Computed values

- 1T-TaSe2 (P-3m1), -2% uniaxial strain along [1-100]: rVV10 (remark: without LO-TO splitting) ω_max(Γ) 254 cm⁻¹
- ordered In0.25Al0.75Bi (P3m1): PBEsol (remark: without LO-TO splitting) ω_max(Γ) 284 cm⁻¹
- Na3BiS4 (I-42m), constrained to the Ag3BiS4 lattice: PBEsol (remark: without LO-TO splitting) ω_max(Γ) 368 cm⁻¹
- Ag3As11 (Cm), ε_biax = +2% in the (001) plane, all other strains zero: HSE06 (remark: without LO-TO splitting) ω_max(Γ) 276 cm⁻¹
- Sc2Ge2S7 (C2/m): PBEsol (remark: without LO-TO splitting) ω_max(Γ) 442 cm⁻¹
- Sc4C2SbP (P-6m2): PBEsol (remark: without LO-TO splitting) ω_max(Γ) 546 cm⁻¹
- CrRh3 (P63/mmc): SevenNet-0 (machine-learned potential) (remark: without LO-TO splitting) ω_max(Γ) 248 cm⁻¹
- SrCa2SSe2 (Immm): HSE06 (remark: without LO-TO splitting) ω_max(Γ) 220 cm⁻¹
- ordered HgSe0.25Te0.75 (Amm2): r2SCAN (remark: without LO-TO splitting) ω_max(Γ) 149 cm⁻¹
- TaNbAsN (Pc): r2SCAN (remark: without LO-TO splitting) ω_max(Γ) 764 cm⁻¹
- Hg6SSeTe4 (P3m1): PBEsol (remark: without LO-TO splitting) ω_max(Γ) 240 cm⁻¹
- BiSBr (P3m1): vdW-DF3-opt1 (remark: without LO-TO splitting) ω_max(Γ) 254 cm⁻¹; vs observed: BiSBr (Pnma): highest zone-centre phonon 286.7 cm⁻¹ (Raman spectroscopy)
- Hf2ZrS2Se4 (C2/m): rVV10 (remark: without LO-TO splitting) ω_max(Γ) 294 cm⁻¹
- KLiGeCl6 (F-43m): PBEsol (remark: without LO-TO splitting) ω_max(Γ) 325 cm⁻¹
- NaLiZnS2 (P3m1): PBEsol (remark: without LO-TO splitting) ω_max(Γ) 444 cm⁻¹
- Be2ZnSe3 (Cc): r2SCAN (remark: without LO-TO splitting) ω_max(Γ) 524 cm⁻¹
- LaCuGa2Al4 (P4/mmm): PET-MAD-S 1.6 (machine-learned potential) (remark: without LO-TO splitting) ω_max(Γ) 345 cm⁻¹
- BaAsSi (P-6m2): PET-OMat-S (machine-learned potential) (remark: without LO-TO splitting) ω_max(Γ) 199 cm⁻¹
- ZrRuN (P4/nmm): optB88-vdW (remark: without LO-TO splitting) ω_max(Γ) 601 cm⁻¹
- AgAlB4 (Immm): SevenNet-l3i5 (machine-learned potential) (remark: without LO-TO splitting) ω_max(Γ) 831 cm⁻¹
- YScCu (I4mm): HSE06 (remark: without LO-TO splitting) ω_max(Γ) 203 cm⁻¹
- Cd2PbSe2S2 (Fmm2): r2SCAN (remark: without LO-TO splitting) ω_max(Γ) 287 cm⁻¹
- ThTlInF6 (P-6), ε_biax = +1.5% in the (0001) plane: PET-OMat-S (machine-learned potential) (remark: without LO-TO splitting) ω_max(Γ) 417 cm⁻¹
- Sr2AlNbO6 (I4/m), -1.2% uniaxial strain along [110]: PBEsol (remark: without LO-TO splitting) ω_max(Γ) 840 cm⁻¹
- Ti6CO2 (P-31m): PBEsol (remark: without LO-TO splitting) ω_max(Γ) 649 cm⁻¹
- NaCl-type CdSe: PET-MAD-S 1.6 (machine-learned potential) (remark: without LO-TO splitting) ω_max(Γ) 96 cm⁻¹; vs observed: CdSe (wurtzite, P63mc): zone-centre TO phonon 166 cm⁻¹ (A1 (E parallel to c))
- Sn2ZrS3Se3 (P3m1), at p = 1 GPa: r²SCAN+rVV10 (remark: without LO-TO splitting) ω_max(Γ) 338 cm⁻¹
- NaAgHgGeSSe3 (P1), ε_biax = +1% in the (010) plane: HSE06 (remark: without LO-TO splitting) ω_max(Γ) 365 cm⁻¹
- BaSrPtSi (R3m): HSE06 (remark: without LO-TO splitting) ω_max(Γ) 267 cm⁻¹
- Cs2HgPbSe4 (I-4): r2SCAN (remark: without LO-TO splitting) ω_max(Γ) 192 cm⁻¹
- hexagonal diamond Si (P6_3/mmc), under +1.5% shear between [1-100] and [0001]: modified Tersoff (force field) (remark: without LO-TO splitting) ω_max(Γ) 619 cm⁻¹; vs observed: unstrained Si (4-layer polytype, P63/mmc): highest zone-centre phonon 516 cm⁻¹ (powder, Raman at room temperature)
- Ca2In2S5 (P-3m1), ε_biax = +1.6% in the (0001) plane: rVV10 (remark: without LO-TO splitting) ω_max(Γ) 384 cm⁻¹